At the MACE-MPA-0 (machine-learned potential) level, Al6CoRh3Ru2 in Pmmm shows a volume of 13 Å3/atom. At the PBE+D3(BJ) level, CuAu-ordered Ga2AsSb in P-4m2 (+3% biaxial strain in the (001) plane) shows a volume of 27 Å3/atom. At the MACE-MPA-0 (machine-learned potential) level, CdMgSc6C2 in Fm-3m shows a volume of 19 Å3/atom. At the PBE level, laffittite (HgAgAsS3) (+0.8% biaxial strain in the (010) plane) shows a volume of 24 Å3/atom. Experimentally, unstrained HgAgAsS3 (Cc) has a volume of 21.86 Å³/atom (diffraction).